Simulation summary

Crystal; Symmetry; Case; Method; Remark; Result; experiment
LaRuRhAs2; I-4m2, tetragonal; -; PBEsol; -; cell volume per atom 19 Å3/atom; -
Cd2Mg2STe3; Amm2, orthorhombic; -; PBEsol; -; bulk modulus 42 GPa; -
SrCa; R-3m, rhombohedral; -; MACE-MPA-0 (machine-learned potential); -; formation energy per atom 0.0 eV/atom; -
HfZr5As8; I-4, tetragonal; -; PBEsol; -; bulk modulus 127 GPa; -
Sr2Mn3As2O2; I-4m2, tetragonal; -; HISS; doubtful; computed energy band gap 0.4 eV; -
Cd3Hg5S6Se2; P3m1; -; r2SCAN; without LO-TO splitting; highest phonon wavenumber at q = 0 (without LO–TO splitting) 286 1/cm; -
LaZnCu4; F-43m; -; r2SCAN; -; formation energy per atom -0.2 eV/atom; -
Ca3CoC4; C2/m, monoclinic; under biaxial strain of +1% in the (100) plane; PBEsol+DMFT; -; "largest screened d-shell local moment in the paramagnetic phase 0.432 μB; largest unscreened (instantaneous) d-shell local moment 1.377 μB; mass enhancement factor 1.788"; -
ditin trioxide (Sn2O3); C2/m, monoclinic; under biaxial strain of -2% in the (001) plane; r²SCAN+D3(BJ); without LO-TO splitting; highest phonon wavenumber at q = 0 (without LO–TO splitting) 693 1/cm; -
SrCa2SnO; P4/mmm, tetragonal; -; MACE-MPA-0 (machine-learned potential); -; "second-order elastic constant C44 42.61 GPa; Voigt-Reuss-Hill Poisson ratio ν_VRH 0.208; longitudinal sound velocity v_l (polycrystalline) 5.175 km/s; shear sound speed (polycrystalline) 3.143 km/s; elastic Debye temperature θ_D 356.0 K"; -
BaAgZn2Ga; Imm2, orthorhombic; under 1 GPa pressure; HSEsol+SOC; -; computed energy band gap 0.0 eV; -
RuNiCu2Al4; Pmmm, orthorhombic; -; MS2; -; formation energy per atom -0.5 eV/atom; -
Ge2S3Se; Pm, monoclinic; at the lattice parameters of Hf2S3Se; r²SCAN+rVV10; without LO-TO splitting; highest phonon wavenumber at q = 0 (without LO–TO splitting) 339 1/cm; -
Al6PAs3Sb2; P3m1, trigonal; at the lattice parameters of Ga6PAs3Sb2; HSE06; -; computed energy band gap 1.2 eV; -
MgLiN; P42/mmc, tetragonal; -; DD-PBE0; -; computed min. direct gap 2.084 eV; MgLiN (alloy, Fm-3m): band gap 3.3 eV
ScPdSi; Pnma; -; PET-OMAD-S (machine-learned potential); without LO-TO splitting; highest phonon wavenumber at q = 0 (without LO–TO splitting) 359 1/cm; -
NbCoSi; F-43m, cubic; -; RPA@r²SCAN; -; formation energy per atom -0.6 eV/atom; -
Cu2AsTe; P-6m2, hexagonal; -; HSE06; -; bulk modulus 91 GPa; -
GaB2N2As; P3m1, trigonal; -; r²SCAN+rVV10; -; formation energy per atom -0.1 eV/atom; -
YScCS; P63mc, hexagonal; -; PBEsol; without LO-TO splitting; highest phonon wavenumber at q = 0 (without LO–TO splitting) 568 1/cm; -
CdTiTeO6; P312, trigonal; -; PET-OMAD-S+D3(BJ) (machine-learned potential); -; bulk modulus 125 GPa; -
L12 VRh3; -; uniaxial [001] strain of +2.4%; PET-MAD-S 1.6 (machine-learned potential); -; "strain energy 6.747 meV atom⁻¹; uniaxial stress (+ tensile, − compressive) 6.717 GPa"; -
Nb3Rh; Fm-3m, cubic; -; vdW-DF-cx; -; formation energy per atom -0.2 eV/atom; -
CaAgIn2; Cmcm; -; r2SCAN; -; "ρ 6.511 g cm⁻³; average distance from each atom to its closest neighbor 2.924 angstrom; a-axis length 4.688 angstrom; unit cell dimension b 10.88 angstrom; cell length c 7.555 angstrom; mean Ag–neighbor distance (9 nearest neighbors) 3.001 angstrom"; -